First-principles data

hexagonal YAlN2 (space group P-6m2)
functional: DFT (LDA)
remark: without LO-TO splitting
top zone-centre optical mode: 670 cm^-1

monoclinic ScNbNi2 (space group Pm)
functional: PET-OMat-S (machine-learned potential)
remark: without LO-TO splitting
top zone-centre optical mode: 242 cm^-1

trigonal mercuric telluride (space group P3_221)
functional: DFT-PBEsol
remark: without LO-TO splitting
top zone-centre optical mode: 165 cm^-1
lab value: HgTe (zinc blende, F-43m): highest zone-centre phonon = 116 cm⁻¹ (film, 1.5 K, resonant Raman scattering)

monoclinic La3Al3N2O6 (space group Cm)
functional: MACE-MPA-0 (machine-learned potential)
remark: without LO-TO splitting
top zone-centre optical mode: 890 cm^-1

trigonal Nb2SnO6 (space group P-3m1)
functional: DFT-PBEsol
remark: without LO-TO splitting
top zone-centre optical mode: 671 cm^-1

alpha-germanium(IV) nitride
functional: DFT-PBEsol
remark: without LO-TO splitting
top zone-centre optical mode: 876 cm^-1
lab value: Ge3N4 (Fd-3m): highest zone-centre phonon = 856 cm⁻¹ (powder, Raman spectroscopy)

tetragonal Sr2RuNbO6 (space group P4/mmm)
functional: SevenNet-0 (machine-learned potential)
remark: without LO-TO splitting
top zone-centre optical mode: 645 cm^-1

zinc blende carborundum, (001) in-plane biaxial strain of +2%
functional: DFT-PBEsol
remark: without LO-TO splitting
top zone-centre optical mode: 765 cm^-1
lab value: unstrained SiC (3C (zinc blende), F-43m): highest zone-centre phonon = 797.5 cm⁻¹ (292 K, FTIR reflectance)

monoclinic SnSi3O8 (space group C2)
functional: DFT-PBEsol
remark: without LO-TO splitting
top zone-centre optical mode: 1161 cm^-1

cubic IrSi2 (space group Fm-3m), uniaxial [001] strain of -2.4%
functional: DFT (r2SCAN)
remark: without LO-TO splitting
top zone-centre optical mode: 326 cm^-1

tetragonal hafnium zirconate (space group P4/mmm)
functional: DFT (r2SCAN)
remark: without LO-TO splitting
top zone-centre optical mode: 700 cm^-1

ω-tantalum metal
functional: rVV10
remark: without LO-TO splitting
top zone-centre optical mode: 152 cm^-1